DFT results

Ba2Mn3O5 (space group C2/m)
functional: PBE+U
atomic volume: 16 Å³/atom

ReMoS3Se (space group P3m1, no. 156)
functional: DFT-PBE
remark: doubtful: it includes the strain energy of another functional's geometry
formation energy: -0.5 eV atom⁻¹

löllingite-type ruthenium diarsenide, [010] axis strained uniaxially by -1.5%
functional: SevenNet-l3i5 (machine-learned potential)
remark: without LO-TO splitting
top zone-centre optical mode: 294 cm^-1

zinc-blende Si0.5Ge0.5 (space group F-43m, no. 216), +0.5% biaxial strain parallel to (001)
functional: MACE-MPA-0 (machine-learned potential)
lowest zone-centre optic mode frequency (negative when imaginary): 311.5 cm^-1

cubic CaTiO3 (space group Pm-3m), started as Cmmm
functional: DFT-PBE
calculated Eg^dir: 2.349 eV
experiment: CaTiO3 (orthorhombic perovskite, Pnma): smallest direct gap = 3.5 eV (Gamma-Gamma, approximate)

ordered Ba0.5Sr0.5ZrO3 (space group Amm2, no. 38), shear strain of +2.25% between the [100] and [010] directions
functional: DFT-PBE
remark: doubtful
directionally averaged hole effective mass (harmonic mean): 1.342 m₀

D022 Pd3Nb (space group I4/mmm, no. 139), -1.2% biaxial strain parallel to (100)
functional: DFT-PBE
atomic volume: 16 Å³/atom
experiment: unstrained Pd3Nb (I4/mmm): volume = 14.90 Å³/atom (diffraction)

ordered CdS0.5Te0.5 (space group P3m1, no. 156)
functional: Stillinger-Weber (force field)
atomic volume: 29 Å³/atom